DFT results

According to PBEsol, monoclinic SrCd$_{2}$Bi$_{2}$ [C2/m] (lattice fixed to that of SrZn$_{2}$Bi$_{2}$) (remark: without LO-TO splitting) has a highest-frequency Γ mode without LO–TO splitting of 136 1/cm.

According to WC, Cu3Au-type PtNi$_{3}$ (remark: without LO-TO splitting) has a highest-frequency Γ mode without LO–TO splitting of 300 1/cm.

At the r2SCAN+D3(BJ) level, SnH4 [C2/c] (remark: without LO-TO splitting) shows a highest-frequency Γ mode without LO–TO splitting of 1949 1/cm.

According to r2SCAN, In2GaAlSb3As [P1] (-2% biaxial strain in the (001) plane) (remark: without LO-TO splitting) has a highest-frequency Γ mode without LO–TO splitting of 338 1/cm.

As measured, GdVO4 (I41/amd) has a highest zone-centre phonon of 884 cm⁻¹ (Raman). According to PBE0, tetragonal gadolinium vanadate (GdVO$_{4}$) [I4$_{1}$/amd] (remark: without LO-TO splitting) has a highest-frequency Γ mode without LO–TO splitting of 931 1/cm.

In experiments on BiSbSe2Te (alloy, R-3m) at ambient pressure, the highest zone-centre phonon is 186.6 cm⁻¹ (5 K, Raman). According to HSE06+D3(BJ), BiSbSe2Te [P21/m] (at 1 GPa) (remark: without LO-TO splitting) has a highest-frequency Γ mode without LO–TO splitting of 199 1/cm.

At the WC level, BeGaAlSe4 [I-4] (remark: without LO-TO splitting) shows a highest-frequency Γ mode without LO–TO splitting of 490 1/cm.

At the PBEsol level, monoclinic Ba$_{2}$SrAl$_{2}$O$_{6}$ [C2/m] (remark: without LO-TO splitting) shows a highest-frequency Γ mode without LO–TO splitting of 900 1/cm.

According to r2SCAN, triclinic ZnLuGaSe$_{2}$STe [P1] (remark: without LO-TO splitting) has a highest-frequency Γ mode without LO–TO splitting of 322 1/cm.

According to PBEsol, SrIrZn2 [R3m] (remark: without LO-TO splitting) has a highest-frequency Γ mode without LO–TO splitting of 232 1/cm.

At the r2SCAN level, monoclinic Mg$_{2}$ScPd$_{2}$ [C2/m] (uniaxially strained by +1.6% along [001]) (remark: without LO-TO splitting) shows a highest-frequency Γ mode without LO–TO splitting of 282 1/cm.

At the PBEsol level, tetragonal CaMgZn$_{2}$Al [I$\bar{4}$m2] (biaxial ε$_{∥}$ = +0.75%, (001) plane) (remark: without LO-TO splitting) shows a highest-frequency Γ mode without LO–TO splitting of 271 1/cm.

At the r2SCAN level, TaMoN [P4/nmm] (remark: without LO-TO splitting) shows a highest-frequency Γ mode without LO–TO splitting of 597 1/cm.

According to r2SCAN, Cs3KAu2AsP [Pm] (remark: without LO-TO splitting) has a highest-frequency Γ mode without LO–TO splitting of 290 1/cm.

At the r2SCAN+rVV10 level, monoclinic nickel phosphorus triselenide (NiPSe$_{3}$) [C2/m] (biaxial ε$_{∥}$ = +1.2%, (001) plane) (remark: not the ground state; without LO-TO splitting) shows a highest-frequency Γ mode without LO–TO splitting of 506 1/cm.

At the MACE-MPA-0 (machine-learned potential) level, CdZnIn4O8 [R3m] (remark: without LO-TO splitting) shows a highest-frequency Γ mode without LO–TO splitting of 590 1/cm.